Q: What does r2SCAN meta-GGA give for Lu2 O3 (No. 206)?
A: The highest Γ-point phonon frequency without LO–TO splitting is 615 cm^-1, the wavenumber of the most intense Raman band in the 120–400 cm⁻¹ region is 393 cm^-1, the dS/dΩ of the strongest Raman line within 120–400 cm⁻¹ is 94.9 10⁻⁹ per cm and steradian, the integrated intensity of the strongest Raman peak between 120 and 400 cm⁻¹ relative to the whole spectrum is 64 % and the total Raman dS/dΩ (non-LO modes, 120–400 cm⁻¹) is 105.8 10⁻⁹ per cm and steradian.
In the lab, it shows a highest zone-centre phonon of 612 cm⁻¹ (Raman).

Q: What does BSE on r2SCAN give for Ba3SrCa2W2O12 (Pm)?
A: The oxygen K-edge XANES linear dichroic signal is 1.18 Mb and the E_CBM − E_peak for the first O K-edge XANES peak (BSE) is 1.7 eV.

Q: What does r2SCAN meta-GGA give for LiSrBS3 (Pnma)?
A: The net magnetization is 0.00 μ_B/atom.

Q: What does r2SCAN meta-GGA give for Mg2 Tl1 (20-21) (No. 189)?
A: The surface energy σ is 0.62 J/m^2.

Task: estimate the strained cells' levels (r2SCAN, without spin-orbit coupling) result for S3 Se1 Sr4 (No. 12).
Answer: hole deformation potential 2.4 eV

Task: estimate the r2SCAN meta-GGA result for the (332) surface of Ta2Co (I4/mcm) (no spin).
Answer: surface energy σ 2.92 J/m^2

Q: What does r2SCAN meta-GGA give for Al1 Sc1 Zn1 (No. 71)?
A: The G-modulus is 64 GPa and the elastic modulus (E) is 155 GPa.

Task: estimate the r2SCAN+rVV10 result for S1 Sb2 Se2 (101) (No. 62).
Answer: surface energy σ 0.30 J/m^2

Task: estimate the r2SCAN meta-GGA result for Hf1 N3 Zr2 (No. 164).
Answer: density 9.36 g/cm3, formation energy ΔEcp relative to the most competing phases 40 meV/atom, cohesive energy 7.28 eV per atom and Fermi-level density of states 0.32 per eV per atom

Task: estimate the AMSET without the carriers' screening of phonons (r2SCAN's bands fitted to HSE06's, with spin-orbit coupling) result for Hf1 La1 O6 Sb1 (No. 149).
Answer: polar optical phonon (POP) fraction of intrinsic electron scattering at 600 K 99 %, AMSET n-type PF_best/PF_worst at 600 K and the optimal doping for the best axis 1.3, n-type PF_max at 600 K (AMSET, best axis) 1.5 μW/(cm K²), electrical conductivity at an electron concentration of 10¹⁹ cm⁻³ and 600 K (AMSET) 12 S/cm and electron drift mobility μ computed using AMSET at a carrier density of 10¹⁹ cm⁻³ and 600 K 7 cm²/(V s)

Task: estimate the r2SCAN meta-GGA result for Ruddlesden-Popper Sr2FeO4 (001).
Answer: surface energy σ 0.65 J/m^2

Q: What does r2SCAN+rVV10 give for Ca1 Ga2 S4 (No. 66)?
A: The G-modulus is 29 GPa and the elastic modulus (E) is 71 GPa.

Task: estimate the BSE on r2SCAN result for Mg1 S7 Y4 (No. 8) (element: S, site: S7).
Answer: E_CBM − E_peak for the first S K-edge XANES peak (BSE) -3.9 eV and sulfur K-edge XANES linear dichroic signal 0.14 Mb

Task: estimate the HSE06 hybrid DFT result for Ba2 O1 Sb2 Zn2 (No. 194).
Answer: calculated band gap 1.06 eV

Task: estimate the r2SCAN meta-GGA result for Ca3MoO6 (R-3).
Answer: G-modulus 51 GPa and elastic modulus (E) 135 GPa

Q: What does HSE06 hybrid DFT give for beta-Ga2O3 (No. 12)?
A: The Nv*K* for holes (HSE06) is 3.7, the HSE06 hole effective mass along the lightest direction is 2.13 m0, the HSE06-calculated hole mass mh along the highest-mass direction is 5.44 m0, the min[E_VB1(k) − E_VB2(k)] for the top two valence bands near the VBM (HSE06) is 0.18 eV, the assured p-type complexity factor at the HSE06 level is 2.1 and the assured DOS mass md* for holes from HSE06 is 4.69 m0.